Experimentally, Ni (Fm-3m) has a C12 of 147.3 GPa (cubic, single crystal, 298 K), a Poisson's ratio of 0.32 (fcc, polycrystal) and a longitudinal speed of sound of 5600 m/s (298 K). Within DFT (PBEsol), Ni (remark: doubtful) is found to have a single-crystal elastic constant C12 of 185.3 GPa, a Poisson's ratio (Voigt–Reuss–Hill average) of 0.294 and a longitudinal acoustic velocity (polycrystalline average) of 6.366 km s⁻¹.

Measurements on Fe (Im-3m) find a C12 of 141 GPa (α, single crystal), a C44 of 116 GPa (α (ferrite), single crystal) and an ordered moment of 2.2 μB (for Fe, neutron scattering). Within DFT-LDA, Fe (space group Im-3m) is found to have a single-crystal elastic constant C12 of 195.7 GPa, a single-crystal elastic constant C44 of 150.9 GPa and a largest single-site spin moment (m$_{max}$) of 1.926 Bohr magnetons.